Simulation summary

formula  space group  case  experiment  theory  remark  result
RhZn8  I4/mmm  (100) surface, 8.2 Å film  -  r2SCAN-L  doubtful  electronic DOS in a window of about ±0.2 eV centered on the Fermi energy 0.329 states/eV per atom
FrRbMnF₆  F4̄3m  (110) surface plane, film thickness 12.5 Å  -  HSE06  -  surface energy γ 0.1 J/m²
L12 FePd₃  -  -  ordered moment 3 μB (for Fe, neutron diffraction)  revTPSS  -  electronic DOS in a window of about ±0.4 eV centered on the Fermi energy 0.929 states/eV per atom; electron spin polarization in an energy window around EF -46.29 %; maximum site-projected spin moment 3.305 μB
HfPtSi  Pnma  Sn on the Pt site, 1 out of 8  -  PET-OMat-S (machine-learned potential)  -  substitution energy 3.5 eV
Mg₃Y₃CuGe₂  P6̄2m  neutral Cu antisite on the Y site, 27-atom supercell, referenced to the pure elements  -  HSE06  doubtful: it includes the strain energy of another functional's geometry  ΔEf 2.7 eV
Ti₅Ga₂Sn  Fmmm  In on the Sn site, 1 out of 4  -  r2SCAN  -  electronic DOS in a window of about ±0.4 eV centered on the Fermi energy 1.178 states/eV per atom
VRu  -  (110)-oriented film, ≈13-Å-thick layer  -  vdW-DF-cx  -  work function Φ 4.8 eV
Ga₂S₃  Cmc2₁  nanosheet, N = 2 layers  -  HISS  -  ionisation energy 7.7 eV